We ran SevenNet-0 (machine-learned potential) on W2MoCo [Fm-3m, #225] (+0.8% uniaxial strain along [111]) and found that its energy relative to the unstrained structure is 0.309 meV atom⁻¹ and its longitudinal stress in uniaxial tension (+) or compression (−) is 0.840 GPa.

We ran MACE-MPA-0 (machine-learned potential) on WMoRu6 [P-6m2, #187] (remark: without LO-TO splitting) and found that its highest optical phonon frequency at Γ is 193 cm-1.

We ran LDA on NaCrSe2 [R-3m] (+1% biaxial strain in the (0001) plane) and found that its net magnetic moment μ is 0.75 μB/atom. In experiments on unstrained NaCrSe2 (R-3m), the saturation moment per atom is 0.75 μB (single crystal, in a saturating field, 2 K, SQUID magnetometry).

We ran HSE06@PBE on AlBN2 [Pm, #6] and found that its calculated E_gap is 2.69 eV.

When GaY5N6 [Cm, #8] is calculated with PBE, the CBM effective mass is 0.29 m₀.

When V2Cr2BP2 [P-62m, #189] is calculated with PBE, the max. atomic spin moment ms is 0.230 Bohr magnetons.

When InGaN2 [P3m1, #156] (-3% uniaxial strain along [11-20]) is calculated with GFN1-xTB (tight binding), the volume per atom is 14.8 Å^3/atom.

When SiSn [R3m, #160] is calculated with LDA+SOC (remark: doubtful: it includes the strain energy of another functional's geometry), the formation energy from the elements is 0.19 eV atom⁻¹.